At the PET-OMAD-S (machine-learned potential) level, Cu2HgGeSe3Te (space group Cm) shows a heat of formation of -0.19 eV atom⁻¹.

According to PET-MAD-S 1.6 (machine-learned potential), Cs2ThAu2Te4 (space group C2/m) has a heat of formation of -1.10 eV atom⁻¹.

At the DD-RSH-CAM level, Cs2PbBr4 (space group C2/m) (-1% isotropic strain within the (010) plane) shows a theoretical lowest direct bandgap of 5.102 eV.

According to rev-vdW-DF2, GeS2 (space group I-42d) (+1.2% biaxial strain in the (110) plane) (remark: doubtful: it relaxed to a cell whose proportions differ from the given one's by over 8%; without LO-TO splitting) has an ω_max(Γ) of 377 cm-1.

According to r2SCAN+rVV10, InAl5P3Sb3 (space group P3m1) (remark: doubtful: the gap is so narrow that the bands may be crossed or inverted) has a theoretical lowest direct bandgap of 0.080 eV.

At the LDA level, Hf2Si3C5 (space group I-4m2) shows a theoretical bandgap energy of 0.00 eV.

According to r2SCAN+rVV10, phi-AgIn2 has a heat of formation of -0.04 eV atom⁻¹.

When GeO2 (P42/mnm) is measured, the volume is 9.26 Å³/atom (diffraction). According to HSE06, GeO2 (space group Pa-3) has a volume of 8.5 Å^3/atom.

At the PBEsol level, Li2MgCdSb2 (space group P-4m2) shows a hole effective mass mh* harmonically averaged over directions of 0.164 m_e, an arithmetic mean of the Voigt and Reuss shear moduli of 25.24 GPa, a modulus of elasticity (Hill average) of 62.78 GPa, an elastic stiffness constant C11 of 78.03 GPa and an elastic stiffness constant C12 of 17.67 GPa.

At the r2SCAN level, HfNb2N3 (space group P-6m2) shows a phonon resistivity ρph perpendicular to c at room temperature of 37.08 micro-ohm cm, a ρph(300 K) along c of 82.74 micro-ohm cm, an EPC constant λ of 0.453 and an electron MFP at room temperature of 5.843 nm.

According to PBEsol, MoPAs (space group C2/m) has a heat of formation of -0.47 eV atom⁻¹.

According to PBEsol, PdNiF6 (space group R-3) (remark: without LO-TO splitting) has an ω_max(Γ) of 553 cm-1.

At the r2SCAN level, BeHg2Zn2S5 (space group R3m) shows a heat of formation of -0.65 eV atom⁻¹.

According to B1WC, Bi3SbS4Br4 (space group P1) (+2.4% biaxial strain parallel to (100), zero out-of-plane strain) has a theoretical bandgap energy of 2.23 eV.

In the lab, unstrained Co0.25Pt0.75 (Pm-3m) shows a saturation moment per atom of 0.7 μB. At the PBEsol level, CoPt3 (space group Pm-3m) (+2.4% shear strain between [110] and [001]) shows a magnetization M of 0.71 μB/atom.

According to r2SCAN, TlInZnSiTe4 (space group I222) (+0.5% uniaxial strain along [100]) (remark: without LO-TO splitting) has an ω_max(Γ) of 346 cm-1.

At the bond-order (force field) level, ordered Cd0.75Zn0.25Te (space group Amm2) shows a softest optical mode frequency at q = 0 (negative if unstable) of 49.28 cm-1.

At the r2SCAN level, YSc3InN5 (space group Imm2) (remark: without LO-TO splitting) shows an ω_max(Γ) of 627 cm-1.

In the lab, unstrained MgO (magnesia, Fm-3m) shows a band gap of 7.8 eV. According to LDA, B1 MgO (+1.5% [111] uniaxial strain, lateral dimensions fixed) has a theoretical lowest direct bandgap of 4.584 eV.

According to PBEsol, half-Heusler LiZnAs (space group F-43m) (at 4.5 GPa) (remark: doubtful) has a mean high-frequency relative permittivity of 11.62 and a directionally averaged long-wavelength refractive index of 3.409.

At the HSE06 level, Pd2AuZn3 (space group P4/mmm) (+1.5% isotropic strain within the (001) plane) (remark: without LO-TO splitting) shows an ω_max(Γ) of 191 cm-1.

As measured, TiO2 (phase not stated) has a refractive index of 2.9 (at 488 nm, 298 K). As measured, TiO2 (rutile, P42/mnm) has an electronic permittivity of 7.37 (weighted mean over directions). According to PBEsol, TiO2-II (space group Pbcn) has a softest optical mode frequency at q = 0 (negative if unstable) of 145.1 cm-1, a mean high-frequency relative permittivity of 7.439 and a directionally averaged long-wavelength refractive index of 2.727.

According to PET-OMat-S (machine-learned potential), Pt3Pd3Ag3In2Ga (space group Cmm2) has a volume of 16.8 Å^3/atom.

At the PET-OMat-S (machine-learned potential) level, Nb5In (space group P-62m) (remark: without LO-TO splitting) shows an ω_max(Γ) of 204 cm-1.

At the HSE06 level, TaPd4 (space group I4/m) shows a softest optical mode frequency at q = 0 (negative if unstable) of 105.2 cm-1.

According to PBEsol, Al5P2AsSb2 (space group R3m) has a volume of 24.2 Å^3/atom.

According to PBEsol, Li2BaAsP (space group I4mm) has an arithmetic mean of the Voigt and Reuss shear moduli of 39.02 GPa, a modulus of elasticity (Hill average) of 90.43 GPa, an elastic stiffness constant C11 of 107.0 GPa, an elastic stiffness constant C12 of 23.82 GPa, an elastic stiffness constant C13 of 20.37 GPa and an elastic stiffness constant C33 of 65.72 GPa.

At the rVV10 level, Ag2HfBr6 (space group P-31m) shows a theoretical bandgap energy of 1.88 eV.

According to PBEsol, Na3GaI4 (space group I4/mmm) has an elastic stiffness constant C33 of 40.34 GPa, an elastic stiffness constant C44 of 5.78 GPa, a polycrystalline Poisson's ratio ν (Hill average) of 0.283, a longitudinal acoustic velocity (polycrystalline average) of 2.727 km s⁻¹, a vt (polycrystal) of 1.501 km s⁻¹ and a θD from the mean sound velocity of 155.3 K.

At the PBEsol level, Hf4CuGaC2 (space group P-6m2) shows a heat of formation of -0.63 eV atom⁻¹.

According to vdW-DF-cx, IrCuGa4 (space group P4/mmm) has a theoretical bandgap energy of 0.00 eV.

According to r2SCAN+SOC, Mg2YZn3 (space group P4/mmm) has a heat of formation of -0.20 eV atom⁻¹.